Simulation summary

| crystal | space group | theory | KR (300 K, r2SCAN+rVV10) [GPa] | observed |
|---|---|---|---|---|
| rhombohedral GeSe | - | r2SCAN+rVV10, Reuss's bound at 300 K | 30.7 | GeSe (Pnma): bulk modulus 37.9 GPa |
| Zn₃BeS₄ | R3m | r2SCAN+rVV10, Reuss's bound at 300 K | 81.8 | - |
| ZnAl₂GeN₄ | I-42m | r2SCAN+rVV10, Reuss's bound at 300 K | 196.8 | - |
| Ge₃AsP₂ | C2/m | r2SCAN+rVV10, Reuss's bound at 300 K | 20.2 | - |